- litharge (lead(II) oxide): HSE06 calculated band gap 1.97 eV; vs lab value: band gap 1.9 eV (tetragonal, indirect)
- W2SeTe3 (#156), at 4 GPa: rev-vdW-DF2 calculated band gap 0.53 eV
- Pt2VS3Se3 (#156), fixed SnPt2S3Se3 cell: LDA calculated band gap 0.00 eV
- Al2InN3 (P-3m1), +2% biaxial strain in the (0001) plane: HSE06@PBE calculated band gap 3.21 eV
- InAl2BN4 (P3m1): GW (G0W0@PBE) calculated band gap 1.98 eV
- Hf2ZrTiS2Se6 (Cm), +0.75% biaxial strain in the (100) plane: rev-vdW-DF2 calculated band gap 0.00 eV
- cubic Laves phase PbAu2, under biaxial strain of +1.6% in the (001) plane, other dimensions fixed: r2SCAN calculated band gap 0.00 eV; vs lab value: unstrained PbAu2 (Fd-3m): band gap 0 eV (a metal, no gap)
- marcasite-type ruthenium diarsenide (#58): PBE calculated band gap 0.46 eV; vs lab value: band gap 0.8 eV
- GaSc4N5 (#71): HSE03 calculated band gap 1.28 eV
- Ag3RbO2 (#164), fixed CsAg3O2 cell: HSE06@PBE calculated band gap 2.40 eV
- Ga2AlP3 (P3m1), -1% biaxial strain in the (0001) plane: HSE06@PBE calculated band gap 2.17 eV
- Al3ScC3 (#194), uniaxial strain ε = +0.5% along [0001]: HSE03 (remark: doubtful: the step to a band edge, which was taken from another method's bands, may not hold here) calculated band gap 0.59 eV
- HfTiO4 (Pmmm), +4.5% shear strain between [001] and [100]: PBE0 calculated band gap 4.07 eV; vs lab value: HfTiO4 (orthorhombic, Pbcn): optical gap 3.42 eV (film, annealed, indirect allowed transition, XPS Hf:Ti 0.38:0.62, optical absorption)
- wurtzite CdS (P63mc), -1% uniaxial strain along [11-20]: HSE06@PBE calculated band gap 2.10 eV; vs lab value: unstrained CdS (P63mc): band gap 2.4 eV (295 K)
- InSe (indium monoselenide), sheet, biaxial strain ε_∥ = -1%: HSE06 calculated band gap 2.37 eV
- rutile-type nickel fluoride: HSE06 (remark: not the ground state) calculated band gap 5.52 eV; vs lab value: band gap 9.0 eV
- In5GaN6 (P3m1): HSE06 calculated band gap 0.86 eV
- AlNbP2Cl2 (P2/m): PBEsol calculated band gap 0.00 eV
- Mo3TaS8 (#25), uniaxially strained by -2.4% along [001], zero transverse strain: PBE+D3(BJ) calculated band gap 0.00 eV
- SnTiPb2O6 (#87): HSE06 calculated band gap 3.46 eV
- KBr (Fm-3m), on the lattice of KCl: HSE06@PBE calculated band gap 5.83 eV; vs lab value: unstrained KBr (rock-salt, Fm-3m): band gap 7.5 eV (approximate)
- AgRbO (#139): WC calculated band gap 1.44 eV
- WHfO5 (#26): PBE calculated band gap 2.27 eV
- Zr3HfO8 (#71): PBE0@PBE calculated band gap 6.33 eV
- tetragonal silver iodide, under biaxial strain of +3% in the (001) plane, other dimensions fixed: r2SCAN0 calculated band gap 3.34 eV; vs lab value: unstrained AgI (phase not stated): band gap 2.8 eV (direct)
- Cr2AlCuSe6 (#146): PBE calculated band gap 0.00 eV
- Al2TeSe (#156): r2SCAN calculated band gap 1.35 eV
- AlGa2As2Sb (#156), uniaxial strain ε = +1.5% along [11-20]: PBEsol calculated band gap 0.00 eV
- Hf2CN (#123), fixed Ti2CN cell: r2SCAN calculated band gap 0.00 eV
- chromium vanadate-III: r2SCAN (remark: not the ground state) calculated band gap 1.43 eV; vs lab value: band gap 2.62 eV (orthorhombic CrVO4-type (phase III), powder, 300 K, optical absorption)
- TiGeO4 (#216): PBE calculated band gap 4.25 eV
- GaIn2PSb2 (#44): PBE calculated band gap 0.00 eV